When spinel CdAl2S4 (space group Fd-3m) is calculated with HSE, the computed minimum vertical gap between the valence and conduction bands is 3.54 eV. Measurements on CdAl2S4 (tetragonal, I-4) find a band gap of 4.2 eV (approximate).
We ran HSE on Ba4AgCu3S4F4 (space group P4/nmm) and found that its computed minimum vertical gap between the valence and conduction bands is 2.14 eV, its computed SOC-corrected band gap is 2.13 eV, its calculated density is 5.54 g/cc and its energy relative to the most stable decomposition products is 2 meV/atom.
We ran HSE on rhombohedral ordered Ga1.5Al0.5O3 (space group R-3, rhombohedral) and found that its computed minimum vertical gap between the valence and conduction bands is 5.42 eV. In experiments on Ga1.5Al0.5O3 (alloy, monoclinic beta, C2/m), the band gap is 5.15 eV (film, XPS energy loss onset).
When orthorhombic In2GaO4(OH) (space group Pmn2_1, orthorhombic) is calculated with HSE, the computed minimum vertical gap between the valence and conduction bands is 3.40 eV.
We ran HSE on cubic radium tin oxide (RaSnO3) (space group Pm-3m, cubic) and found that its computed minimum vertical gap between the valence and conduction bands is 2.35 eV.
When rhombohedral samarium molybdenum oxide (Sm6MoO12) (space group R-3, rhombohedral) is calculated with HSE (remark: 4f levels left out), the computed minimum vertical gap between the valence and conduction bands is 3.76 eV.
When LaZr2VO8 (space group I-42m) is calculated with HSE, the computed minimum vertical gap between the valence and conduction bands is 4.06 eV.
When 2H-WSeS (space group P63mc) is calculated with HSE, the computed minimum vertical gap between the valence and conduction bands is 2.11 eV and the computed SOC-corrected band gap is 1.37 eV. As measured, WSeS (P3m1) has an optical gap of 1.84 eV (film, 1 layer, photoluminescence band centre). As measured, WSeS (alloy, P63/mmc) has an optical gap of 1.77 eV (1 layer, micro-photoluminescence peak).
We ran HSE on orthorhombic bismuth magnesium vanadium oxide (BiMg2VO6) (space group Pnma, orthorhombic) and found that its computed minimum vertical gap between the valence and conduction bands is 4.61 eV and its computed SOC-corrected band gap is 4.31 eV.
When trigonal magnesium beryllium molybdenum nitride (Mg3Be2Mo2N6) (space group P-3m1, trigonal) is calculated with HSE, the computed minimum vertical gap between the valence and conduction bands is 2.59 eV and the computed SOC-corrected band gap is 1.33 eV.
When orthorhombic CsRbAgSeCl (space group Cmc2_1, orthorhombic) is calculated with optB86b-vdW, the computed minimum vertical gap between the valence and conduction bands is 0.45 eV.
When Rb2BeGeTe2Se2 (space group C2/c) is calculated with HSE, the computed minimum vertical gap between the valence and conduction bands is 2.08 eV.